First-principles data

ordered Sn0.4Ge0.6S0.4Te0.6(010) surface [Cm, #8], slab thickness = 6.2 Å / GGA-PBEsol / E_surf 0.44 J/m²
ScTaO4 (scandium tantalate) [C2/m, #12], (001) surface, slab thickness = 19.5 Å / GGA-PBE (remark: doubtful: it includes the strain energy of another functional's geometry) / E_surf 0.49 J/m²
ScLuGd2O6 [P21/c, #14] / GGA-PBE (remark: doubtful) / average electron effective mass 5.85 mₑ
SiCO4 [C2221, #20] / PBE+D3 / atomic volume 9.9 Å3/atom
Au (gold) [Im-3m, #229] / r²SCAN / density of states N(E) averaged over approximately E_F ± 0.4 eV 0.273 states/eV per atom
Pb3Ba(0001) surface [R-3m, #166], slab thickness = 5.7 Å / PBE+D3(BJ) / work function Φ 2.73 eV
CoFeAs2(100) surface [Pmn21, #31], slab thickness = 5.1 Å / GGA-PBEsol (remark: doubtful) / ⟨d_NN⟩ 2.251 Å / geometric slab thickness excluding atomic radii 3.560 Å / shortest interatomic distance 2.226 Å
PdNi [R-3m], Co substituting for Ni, 6.25% Co / GGA-PBEsol / cell parameter a 2.652 Å / c 12.52 Å / doped-site bond distance d_avg, averaged over the 12 nearest neighbours 2.610 Å / relative change in volume per atom 0.054 %
Co2SbAsS2(001) surface [P21, #4], slab thickness = 11.5 Å / PW91 / VBM depth below vacuum 4.85 eV
Al2GaN3 [Cm, #8], Zn-on-Ga substitution (site 1 of 2), substituted fraction x = 1/6 / GGA-PBEsol / cell parameter a 11.52 Å / lattice parameter b 3.127 Å / c 7.444 Å / doped-site bond distance d_avg, averaged over the 4 nearest neighbours 2.001 Å / relative change in volume per atom 0.296 %
wurtzite GaN [P63mc], (10-10) surface, 5.6 Å film / PET-MAD-S 1.6 (machine-learned potential) / E_surf 1.68 J/m²
K4P3 [Cmcm, #63] / GGA-PBE / crystal density 1.909 g/cm^3 / ⟨d_NN⟩ 2.851 Å / cell parameter a 5.003 Å / lattice parameter b 11.47 Å / c 15.11 Å / average distance between each P atom and its closest neighbour 2.193 Å [experiment: a = 5.049, b = 11.197, c = 14.788 Å (diffraction, on the paper's own axes)]
Ti2SeS [P-6m2], (11-20) surface, 8.2 Å film / GGA-PBEsol / E_surf 1.32 J/m²
pyrite-type palladium disulfide [Pa-3, #205] / WC / density of states N(E) averaged over approximately E_F ± 0.4 eV 0.557 states/eV per atom
GaIn2Se2S [Cm, #8], atomically thin sheet, thickness of 2 layers / PBE+D3(BJ) / ⟨d_NN⟩ 2.526 Å / thickness between the outermost atoms 13.64 Å / mean interlayer spacing ⟨d⟩ 8.182 Å
MnP-type platinum silicide(001) surface, slab thickness = 5.9 Å / GGA-PBEsol / work function Φ 4.78 eV [experiment: PtSi (Pnma): work function = 5.4 eV (approximate mid-value of reported values)]